First-principles data

With DFT (PBEsol), we obtain for ScNbO4 (space group Pmn21, orthorhombic) (-1% uniaxial strain along [001]) a calculated bandgap of 2.57 eV. In experiments on ScNbO4 (P2/c), the optical gap is 4.8 eV (from a fit with excitons, not a Tauc plot, at room temperature, by diffuse reflectance, on a powder).
With PBE0@PBE, we obtain for In3GaTeSe3 (space group Pm, monoclinic) (-2.25% biaxial strain in the (001) plane, other dimensions held) a calculated bandgap of 1.91 eV.
With r2SCAN meta-GGA, we obtain for 4H-SiC (space group P63mc) (+3.6% biaxial strain in the (0001) plane) a calculated bandgap of 2.33 eV. Experimentally, unstrained SiC (4H, P63mc) has a band gap of 3.2 eV (298 K).
With PBE+D3(BJ), we obtain for MgCu2Se2 (space group P-4m2, tetragonal) a calculated bandgap of 0.00 eV.
With DFT-LDA, we obtain for AuAg2Cu2In7 (space group P2, monoclinic) (at 6 GPa) a calculated bandgap of 0.00 eV.
Calculations on orthorhombic tridymite (SiO2) (space group C2221, orthorhombic) with DFT (PBEsol) yield a calculated bandgap of 5.68 eV. In the lab, SiO2 (phase not stated) shows a band gap of 9.0 eV (indirect).
With LDA (VWN), we obtain for LiAg (space group R-3m) a calculated bandgap of 0.00 eV.
Calculations on WMoTe4 (space group P-3m1) with HSE06@PBE yield a calculated bandgap of 1.11 eV.
With PBE0, we obtain for CaInNH2 (space group P-6m2, hexagonal) (at 1 GPa) a calculated bandgap of 2.24 eV.
Calculations on IrPt2PdSi4 (space group Pm, monoclinic) (+2% biaxial strain in the (001) plane, other dimensions held) with DFT (PBE) yield a calculated bandgap of 0.00 eV.
With HSE06@PBE, we obtain for ZrSi5N8 (space group Pm, monoclinic) (on the lattice of GeSi5N8) a calculated bandgap of 4.44 eV.
Calculations on Mn2PBr (space group R-3m, rhombohedral) (on the lattice of Mn2PCl) with DFT (PBEsol) yield a calculated bandgap of 0.44 eV.
With PBE0@PBE, we obtain for RbH8InN4 (space group P4/n) (+1.5% biaxial strain in the (001) plane, other dimensions held) a calculated bandgap of 4.57 eV.
Calculations on GaAlO3 (space group R3c) with RPBE yield a calculated bandgap of 4.03 eV. Experiment gives GaAlO3 (alloy, R-3c) a band gap of 6.45 eV (film, XPS energy-loss onset).
Calculations on WMo3S7Se (space group P3m1, trigonal) with DFT-LDA yield a calculated bandgap of 0.56 eV.
With TPSS, we obtain for TaWCSi (space group R3m, rhombohedral) a calculated bandgap of 0.00 eV.
With DFT (PBE), we obtain for MgCdZnO3 (space group Cm, monoclinic) a calculated bandgap of 0.90 eV.
With DFT (PBE), we obtain for HfZrO4 (space group P-4m2, tetragonal) a calculated bandgap of 4.27 eV.
With HSE06 hybrid DFT, we obtain for Li2TaNbO6 (space group R-3) a calculated bandgap of 4.20 eV.
Calculations on MgCdGeSiO6 (space group R3, rhombohedral) (+1.5% biaxial strain in the (0001) plane) with DFT (PBEsol) yield a calculated bandgap of 2.83 eV.
Calculations on CoPdB (space group Ima2, orthorhombic) with BLYP yield a calculated bandgap of 0.00 eV.
With MS2, we obtain for orthorhombic FeS2 a calculated bandgap of 1.53 eV.
Calculations on Sr2InVO6 (space group Fm-3m, cubic) (+2.25% shear strain between [110] and [001]) with r2SCAN meta-GGA yield a calculated bandgap of 1.95 eV.
With vdW-DF2, we obtain for B2NAs (space group Cmm2) a calculated bandgap of 0.59 eV.